DFT results

Formula	Symmetry	Case	Functional	Remark	Result	measured
tetragonal AuCuIn	No. 107	-	DFT (PBEsol)	-	density of states within about 0.2 eV of the Fermi level 0.290 states/eV per atom; mean Fermi velocity 11.14 10⁵ m/s	-
SrCaPdNiAs4	P1	-	DFT (PBEsol)	-	formation energy -0.76 eV/atom	-
monoclinic Ca2Au2Al	No. 15	-	DFT (PBEsol)	-	volume 22.8 Å³/atom	-
cubic TiV2Ru	No. 216	(110) surface plane, thickness t = 4.2 Å	hybrid DFT (HSE06)	-	calculated band gap 0.00 eV	-
monoclinic Y4Co4Ga	No. 12	neutral Co self-interstitial, 27 atoms/cell	HSE12s	-	density of states within about 0.4 eV of the Fermi level 0.520 states/eV per atom	-
cubic TiFeIrIn	No. 216	Pd incorporated on the Ir sublattice, site fraction 1/8	DFT (PBEsol)	-	density of states within about 0.4 eV of the Fermi level 0.466 states/eV per atom; spin polarisation near the Fermi level 4.98 %; net spin moment of the cell 0.758 μB; largest spin moment on one atom 0.540 μB	-
trigonal ordered Hf0.75Ti0.25Se1.25Te0.75	No. 156	Sb incorporated on the Se sublattice (site 5 of 5), x_Sb = 20%	r2SCAN+D3(BJ)	-	lattice constant a 3.740 Å; lattice constant c 26.35 Å; mean distance from the doped site to its 3 nearest neighbours 3.012 Å; change in volume per atom 0.958 %	-
monoclinic ordered Zr1.5Ti0.5CoNiGe2	No. 6	-	DFT (r2SCAN)	-	density of states within about 0.4 eV of the Fermi level 0.634 states/eV per atom; energy of mixing from Zr2CoNiGe2 and Ti2CoNiGe2 in the Pmc21 structure 6.734 meV/atom	-
orthorhombic LaGa2	No. 65	with -2.4% equibiaxial strain applied parallel to (11-20)	DFT (PBEsol)	-	lattice constant a 4.319 Å; lattice constant b 7.262 Å; lattice constant c 4.263 Å	-
trigonal RbHgTlCl6	No. 149	(11-20) surface plane, thickness t = 13.6 Å	hybrid DFT (HSE06)	doubtful: it includes the strain energy of another functional's geometry	surface energy 0.03 J/m2	-
Nb4MoCN4	P3m1	neutral Nb-on-Mo antisite, 40-atom cell	DFT (PBEsol)	-	density of states within about 0.4 eV of the Fermi level 0.206 states/eV per atom	-
monoclinic ordered Sn0.5Ge0.5As2Te4	No. 12	-	HSE12	-	calculated band gap 0.49 eV	-
InGa2P2Sb	Cm	(010) surface, 6.2 Å film	DFT (PBEsol)	-	calculated band gap 0.30 eV	-
tetragonal Ta4AlGe	No. 97	As incorporated on the Ge sublattice, site fraction 1/4	DFT (PBEsol)	-	density of states within about 0.4 eV of the Fermi level 0.630 states/eV per atom	-
TiCoNi2Al4	P4/mmm	neutral Co-on-Al antisite, 32-atom cell, from the pure elements	SevenNet-0 (machine-learned potential)	-	formation energy 0.30 eV	-
tetragonal Sc5CuZn4	No. 123	-	MVS	-	density of states within about 0.4 eV of the Fermi level 0.699 states/eV per atom	-
orthorhombic Co5B2P	No. 69	-	SOGGA	-	net spin moment of the cell 5.198 μB; largest spin moment on one atom 0.396 μB	-
orthorhombic Ag2TlAsS4	No. 23	(010) surface plane, thickness t = 10.2 Å	hybrid DFT (HSE06)	-	calculated smallest direct gap 2.465 eV	-
Cd3Zn2S3Te2	I-4m2	-	DFT (LDA)	doubtful: it includes the strain energy of another functional's geometry	formation energy -0.55 eV/atom	-
ramsdellite TiO2	Pnma	(100) surface, 14.1 Å film	MS2	doubtful: it includes the strain energy of another functional's geometry	surface energy 0.75 J/m2	TiO2 (rutile, P42/mnm): mean surface energy = 2.2 J/m² (anhydrous surface)
Cu8Sb	-	thin (110)-oriented layer, t ≈ 11 Å, outermost Cu atoms replaced with Ag	hybrid DFT (HSE06)	-	work function 4.59 eV	-
orthorhombic ordered ZrFe4Si0.5Ge1.5	No. 38	-	HISS	doubtful: the cell isn't fully relaxed	calculated band gap 0.00 eV	-
rhombohedral Sc8Si3Te4Se	No. 166	Mo incorporated on the Sc sublattice (next to 3 Si and 3 Te), site fraction 1/16	DFT (PBEsol)	-	substitution energy 2.67 eV	-
rhombohedral VCo2Ni	No. 166	-	DFT (r2SCAN)	doubtful	volume 10.9 Å³/atom	-
tetragonal LaNi4Zn2	No. 139	(100) surface plane, thickness t = 9.3 Å	DFT (PBEsol)	-	work function 4.14 eV	-
tetragonal ordered Hf1.5Ti0.5Pd	No. 99	-	DFT (r2SCAN)	-	density of states within about 0.4 eV of the Fermi level 0.653 states/eV per atom	-
rhombohedral ZnInF6	No. 148	(11-20) surface plane, thickness t = 7.9 Å	DFT (r2SCAN)	-	surface energy 0.59 J/m2	-
tetragonal Mn6FePt	No. 123	-	DFT (PBEsol)	doubtful	density of states within about 0.4 eV of the Fermi level 1.010 states/eV per atom; spin polarisation near the Fermi level 4.86 %; largest spin moment on one atom 2.557 μB	-
monoclinic ordered Ga0.125Al0.875P0.875As0.125	No. 8	-	DFT (r2SCAN)	-	lattice constant a 25.50 Å; lattice constant b 3.890 Å; lattice constant c 6.735 Å; β of the conventional cell 95.03 °	-
tetragonal WIr2Al	No. 123	(110) surface plane, thickness t = 8.0 Å	DFT (r2SCAN)	-	density of states within about 0.2 eV of the Fermi level 0.610 states/eV per atom	-
cubic ordered Sr0.25Ca0.75O	No. 221	Bi incorporated on the Sr sublattice, site fraction 1/4	hybrid DFT (HSE06)	doubtful	net spin moment of the cell 0.250 μB; largest spin moment on one atom 0.056 μB	-
trigonal AgGaS2	No. 156	-	DFT (PBEsol)	-	elastic constant C44 17.31 GPa; Poisson's ratio (Hill average) 0.359; longitudinal speed of sound in a polycrystal 4.779 km/s; transverse speed of sound in a polycrystal 2.239 km/s; elastic Debye temperature 283.8 K	AgGaS2 (I-42d): Poisson's ratio = 0.37, Debye temperature = 255 K